Simulation summary

Q: What does HISS give for ZrSi2-type HfGe2 (-1.5% equibiaxial strain in (001))?
A: The volume is 17.2 Å³/atom.
Measurements on unstrained HfGe2 (Cmcm) find a volume of 18.03 Å³/atom (diffraction).

Task: estimate the SevenNet-0 (machine-learned potential) result for ordered ZnS0.4Se0.2Te0.4 (Cm, No. 8) (-2% equibiaxial strain in (001)).
Answer: energy relative to the unstrained cell 4.168 meV/atom and mean in-plane stress, positive in tension -1.376 GPa

Task: estimate the PBEsol result for ordered Mg0.4Cd0.6Se0.4Te0.6 (Imm2, No. 44) (pressurized to 2 GPa).
Answer: lowest optical phonon at the zone centre (negative if imaginary) 26.06 cm⁻¹

Q: What does rVV10 give for Ba3Sb2S4Te2 (R-3m, No. 166)?
A: The lowest optical phonon at the zone centre (negative if imaginary) is 22.26 cm⁻¹.

Q: What does LDA give for CsClF6 (R-3)?
A: The electron effective mass is 2.63 m_e.

Q: What does GW (G0W0 from PBE) give for CuNCO (Cmcm, No. 63)?
A: The theoretical smallest direct gap is 3.486 eV.

Q: What does BEEF-vdW give for YbNi4Zn (F-43m) (remark: doubtful)?
A: The density of states within about 0.2 eV of the Fermi level is 1.150 states/eV per atom and the spin polarisation near the Fermi level is -13.36 %.

Task: estimate the PBEsol result for ordered SnS0.6Te0.4 (C2/m, No. 12) (remark: without LO-TO splitting).
Answer: highest zone-center phonon 188 cm-1